Simulation summary

trigonal Ga5AlAs6 (P3m1), [1-100] axis strained uniaxially by +0.8%
functional: PBE
remark: doubtful: the gap is so narrow that the bands may be inverted
reciprocal of the direction-averaged inverse hole effective mass: 0.053 m_e

AuAg9In2 (Cmmm), -1.2% biaxial strain in the (001) plane
functional: PBE
average DOS within approximately ±0.4 eV of the Fermi level: 0.293 states/eV per atom
mean biaxial stress (tension positive): -1.190 GPa

monoclinic InTaCl8 (P2)
functional: PET-OMat-S+D3(BJ) (machine-learned potential)
remark: without LO-TO splitting
top zone-centre optical mode: 403 cm⁻¹

orthorhombic GeSi7 (Cmm2), pressure: 3 GPa
functional: PBE
first-shell Si bond distance (max.): 2.425 Å
(V − V0)/V0: -3.513 %

orthorhombic FeCoMnNi (Pmmm)
functional: PBE
calculated bandgap energy: 0.00 eV

CsCl-type TiRu
functional: PBEsol
average DOS within approximately ±0.2 eV of the Fermi level: 0.268 states/eV per atom
average vF: 6.656 10⁵ m/s

gray tin (elemental tin), +1.6% axial strain along [001] at fixed cross-section
functional: PET-OMAD-S (machine-learned potential)
remark: without LO-TO splitting
top zone-centre optical mode: 180 cm⁻¹
experiment: Sn (alpha-Sn, diamond structure, Fd-3m): highest zone-centre phonon = 197 cm⁻¹ (film, Raman spectroscopy)

trigonal Hf2Si4CGe5 (P3m1)
functional: r2SCAN
average DOS within approximately ±0.4 eV of the Fermi level: 0.532 states/eV per atom